1. Al3 Ga3 La2 Pd4 in P6/mmm, no. 191, biaxial ε∥ = +2%, (10-10) plane: DFT-PBEsol N(E) within ~0.4 eV of EF 0.431 states/eV per atom, ⟨σ∥⟩ (tension positive) 3.844 GPa
2. Li1 Na1 S6 Ta2 in Cmmm, no. 65: DFT-r2SCAN cell volume per atom 20.3 A^3/atom
3. C1 Si15 in Amm2, no. 38: DFT-PBE E_f 0.09 eV atom⁻¹
4. Si in Ia-3: DFT-PBEsol cell volume per atom 18.0 A^3/atom [observed: volume 18.26 Å³/atom (diffraction)]
5. L12 TiPd3: WC (remark: without LO-TO splitting) highest optical phonon frequency at Γ 228 cm^-1
6. Bi2 I2 Sb1 Ta1 in P-6m2, no. 187: PW91 N(E) within ~0.2 eV of EF 0.667 states/eV per atom
7. C1 Ga1 Sc3 in Pm-3m, no. 221: PET-OMAD-S (machine-learned potential) E_f -0.72 eV atom⁻¹
8. indium(II) telluride (InTe) in I4/mcm, no. 140, ε_biax = +3% in the (001) plane, all other strains zero: DFT (LDA) (remark: without LO-TO splitting) highest optical phonon frequency at Γ 185 cm^-1
9. Cu2 Pb1 Sn1 Te4 in I-4, no. 82, biaxial ε∥ = +1.6%, (100) plane: DFT-PBEsol cell volume per atom 32.0 A^3/atom
10. Se1 Te1 Zn2 in P3m1, no. 156: PET-OMat-S (machine-learned potential) shear modulus (VRH average) 22.71 GPa, modulus of elasticity (Hill average) 58.63 GPa, relative total energy (R3m phase taken as zero) 2.95 meV per atom, Poisson's ratio νH in the Hill approximation 0.291, polycrystalline P-wave velocity 3.825 km/s, transverse sound velocity vt of the polycrystalline aggregate 2.077 km/s
11. Au1 Nb6 Pt1 in Pm-3, no. 200, ε_biax = -2.4% in the (001) plane, all other strains zero: DFT-r2SCAN theoretical energy band gap 0.00 eV
12. Cu5Pt3Ni2 in P2/m: DFT (LDA) average of the 12 shortest interatomic distances from the Cu site 2.579 angstrom
13. MgAl in P2/m, +0.5% uniaxial strain along [001]: DFT-PBE N(E) within ~0.2 eV of EF 0.452 states/eV per atom
14. GST-225 (Ge2Sb2Te5) in P-1, no. 2: HSE03 (remark: doubtful: it includes the strain energy of another functional's geometry) ΔE relative to the Cm configuration 1.978 meV per atom
15. AuCd-type MoIr, -1% strain applied along the [010] axis: SevenNet-0 (machine-learned potential) energy relative to the unstrained structure 0.929 meV per atom, uniaxial stress (tension positive) -2.179 GPa
16. Si1 Sn1 in Pmma, no. 51, ε_biax = -2.4% in the (001) plane, all other strains zero: GFN1-xTB (tight binding) softest optical mode frequency at q = 0 (negative if unstable) -54.62 cm^-1
17. Co2 Ni1 Si6 in P-3m1, no. 164, biaxial ε∥ = -2.4%, (0001) plane: DFT (LDA) N(E) within ~0.2 eV of EF 0.247 states/eV per atom
18. lead ferrotantalate (Pb2FeTaO6) in Pmm2, no. 25, biaxial ε∥ = +1%, (010) plane: rSCAN (remark: not the ground state) net magnetization 0.50 μB per atom
19. As2 Bi2 Se3 Te3 in Cm, no. 8: PBE+D3(BJ) E_f -0.10 eV atom⁻¹
20. lithium tetrathioantimonate (Li3SbS4) in I-43m, no. 217: rSCAN me* 1.15 m₀
21. C2 Ir5 Mn2 Ti1 in P4/mbm, no. 127: DFT-PBE E_f 0.18 eV atom⁻¹
22. H4 Nb1 Sn1 in R-3m, no. 166: PET-OMat-S (machine-learned potential) E_f 0.15 eV atom⁻¹
23. α-zirconium in P63/mmc, no. 194, biaxial ε∥ = -3.6%, (0001) plane: DFT (LDA) N(E) within ~0.2 eV of EF 1.069 states/eV per atom, average Fermi velocity 3.690 10⁵ m/s, energy relative to the unstrained structure 23.46 meV per atom, ⟨σ∥⟩ (tension positive) -4.305 GPa
24. Fe1 Na3 O4 Rb2 in Ibam, no. 72: PBE+U net magnetization 0.00 μB per atom